NbW3Se4Te4 in Pm by LDA (remark: doubtful) -> density of states within about 0.4 eV of the Fermi energy 0.315 states/eV per atom
(001)-oriented rock-salt ZnO surface in Fm-3m, 10.7 Å thick layer by HSE06@PBE -> theoretical Eg 2.5 eV [lab value: ZnO (phase not stated): band gap 3.4 eV (intrinsic, undoped)]
Sc2O2S in I4/mmm by PBEsol -> average volume per atom 14 Å^3/atom [lab value: Sc2O2S (P63/mmc): volume 13.43 Å³/atom (diffraction)]
(010)-oriented Al2GaP2As surface in Imm2, 5.9 Å thick layer by PBE -> valence band maximum below the vacuum level 5.4 eV
GeSi11 in Pmm2, H_i^{0} center, supercell of 24 atoms, under silicon-rich conditions by SCAN (remark: doubtful: it includes the strain energy of another functional's geometry) -> formation energy E_f 1.5 eV
(100)-oriented YNi2B2C surface in I4/mmm, 7.1 Å thick layer by CHGNet 0.3.0 (machine-learned potential) -> specific surface energy 1.1 J m⁻²
HfVN2 in Pmmn, (001) surface, 10.2 Å film by PBE -> density of states within about 0.2 eV of the Fermi energy 0.529 states/eV per atom
Zr4CN3 in C2/m by PBE -> density of states within about 0.2 eV of the Fermi energy 0.288 states/eV per atom
YSc4N5 in C2/m by r2SCAN -> cell length a 10.77 angstrom, lattice constant b 3.247 angstrom, c 7.967 angstrom
SnReS4 in P-6m2, Se_S center (next to 3 Re), substitution level 1/16 by PBE+D3(BJ) -> substitution energy E_sub 0.2 eV
(010)-oriented HgP4 surface in P2_1/c, 15.6 Å thick layer by HSE06@PBE -> conduction band minimum below the vacuum level 4.2 eV
Bi3SbTe6, Sn substituting for Bi (site 2 of 3) in a sheet, 1 in 6 by MACE-MPA-0 (machine-learned potential) -> substitution energy E_sub 0.1 eV
MnCoNi6 in P4/mmm, Vac_Mn^{0} center, cell size N_atoms = 32 by r2SCAN -> density of states within about 0.4 eV of the Fermi energy 0.799 states/eV per atom, spin polarisation in the vicinity of the Fermi level -62.16 %, total spin moment per cell 36.2 μ_B, maximum local spin moment 3.660 μ_B
Sr2ZrRuO6 in I4/m by LDA -> density of states within about 0.4 eV of the Fermi energy 0.352 states/eV per atom, spin polarisation in the vicinity of the Fermi level -40.10 %, maximum local spin moment 1.178 μ_B
(110)-oriented LaO surface in Fm-3m, 3.6 Å thick layer by PBEsol -> density of states within about 0.2 eV of the Fermi energy 1.961 states/eV per atom
Al6SbAs5 in P31m, Vac_As^{0} center (site 1 of 2), cell size N_atoms = 36 by PBEsol -> mean outward relaxation of the nearest neighbours around the defect -0.269 angstrom, maximum change in position of a host atom 0.689 angstrom